Computed values

compound; space group; experiment; functional; remark; result
SnBSe3; P1; -; hybrid DFT (HSE06); -; "theoretical minimum vertical gap between the valence and conduction bands 1.71 eV; theoretical Eg^SOC 1.26 eV; theoretical smallest direct gap including spin–orbit coupling (SOC) 1.67 eV"
Gd5As2O10Cl; #12; -; hybrid DFT (HSE06); -; theoretical minimum vertical gap between the valence and conduction bands 4.48 eV
Nb2Rh2GaBi; I-42d; -; hybrid DFT (HSE06); -; "theoretical minimum vertical gap between the valence and conduction bands 1.06 eV; theoretical Eg^SOC 1.02 eV; theoretical smallest direct gap including spin–orbit coupling (SOC) 1.02 eV"
Li5CuS3; #15; -; hybrid DFT (HSE06); -; "theoretical minimum vertical gap between the valence and conduction bands 3.46 eV; theoretical Eg^SOC 3.45 eV"
CaNiSi4O10; #3; -; hybrid DFT (HSE06); -; theoretical minimum vertical gap between the valence and conduction bands 4.10 eV
NaAg2GaF6; #14; -; hybrid DFT (HSE06); -; "theoretical minimum vertical gap between the valence and conduction bands 4.21 eV; theoretical Eg^SOC 4.01 eV; theoretical smallest direct gap including spin–orbit coupling (SOC) 4.06 eV"
Zn3Mo2O9; #11; -; GW (G0W0 from r2SCAN); -; "theoretical minimum vertical gap between the valence and conduction bands 5.53 eV; Z_VBM 0.77; Z(CBM) 0.79; theoretical Eg^SOC 5.45 eV; theoretical smallest direct gap including spin–orbit coupling (SOC) 5.53 eV"
C4H14N16O2; P-1; -; hybrid DFT (HSE06); -; "theoretical minimum vertical gap between the valence and conduction bands 4.49 eV; theoretical Eg^SOC 4.49 eV"
La3AlTiSe7; #173; -; hybrid DFT (HSE06); -; theoretical minimum vertical gap between the valence and conduction bands 1.34 eV
CsNa2WBr8; #2; -; hybrid DFT (HSE06); -; theoretical minimum vertical gap between the valence and conduction bands 1.29 eV
Mg3CdPo4; #215; -; hybrid DFT (HSE06); -; "theoretical minimum vertical gap between the valence and conduction bands 1.42 eV; theoretical Eg^SOC 0.61 eV; theoretical smallest direct gap including spin–orbit coupling (SOC) 0.61 eV"
TbWO4Br; #2; -; hybrid DFT (HSE06); 4f levels left out; "theoretical minimum vertical gap between the valence and conduction bands 3.96 eV; theoretical Eg^SOC 3.61 eV; theoretical smallest direct gap including spin–orbit coupling (SOC) 3.88 eV"
K2Zn3S4; #72; K2Zn3S4 (P2/c): band gap = 3.7 eV (powder, diffuse reflectance); hybrid DFT (HSE06); -; "theoretical minimum vertical gap between the valence and conduction bands 3.81 eV; theoretical Eg^SOC 3.76 eV"
K3PmDy2Se6; #12; -; hybrid DFT (HSE06); 4f levels left out; theoretical minimum vertical gap between the valence and conduction bands 3.18 eV
PbNiUO6; P312; -; r2SCAN+U; -; "theoretical minimum vertical gap between the valence and conduction bands 1.58 eV; theoretical Eg^SOC 1.36 eV"
shannonite (Pb2O(CO3)); -; -; hybrid DFT (HSE06); -; "theoretical minimum vertical gap between the valence and conduction bands 4.57 eV; theoretical Eg^SOC 4.21 eV; theoretical smallest direct gap including spin–orbit coupling (SOC) 4.27 eV"
Mn4Ta2O9; #9; Mn4Ta2O9 (P-3c1): band gap = 3.5 eV (powder, UV-vis diffuse reflectance); r2SCAN+U; -; "theoretical minimum vertical gap between the valence and conduction bands 3.12 eV; theoretical Eg^SOC 2.97 eV"
Bi(SO4)F; C2/m; -; hybrid DFT (HSE06); -; "theoretical minimum vertical gap between the valence and conduction bands 5.69 eV; theoretical Eg^SOC 4.76 eV; theoretical smallest direct gap including spin–orbit coupling (SOC) 4.77 eV"
LaSF; P-6m2; LaSF (P4/nmm): optical gap = 2.8 eV (at an unstated temperature); hybrid DFT (HSE06); -; "theoretical minimum vertical gap between the valence and conduction bands 2.56 eV; theoretical Eg^SOC 2.51 eV"
YTa(PO4)2(SO4); #9; -; hybrid DFT (HSE06); -; "theoretical minimum vertical gap between the valence and conduction bands 4.80 eV; theoretical Eg^SOC 4.76 eV; theoretical smallest direct gap including spin–orbit coupling (SOC) 4.76 eV"
PrSmO2Cl2; P4mm; -; hybrid DFT (HSE06); 4f levels left out; theoretical minimum vertical gap between the valence and conduction bands 6.06 eV
Fr3Mn2Cl7; #139; -; r2SCAN+U+rVV10; -; "theoretical minimum vertical gap between the valence and conduction bands 4.69 eV; theoretical Eg^SOC 4.55 eV"
RbKS2; #189; -; hybrid DFT (HSE06); -; "theoretical minimum vertical gap between the valence and conduction bands 2.83 eV; theoretical Eg^SOC 2.63 eV"
Y3WO6(BO3); #173; -; DFT (r2SCAN); -; "theoretical minimum vertical gap between the valence and conduction bands 3.88 eV; theoretical Eg^SOC 3.79 eV"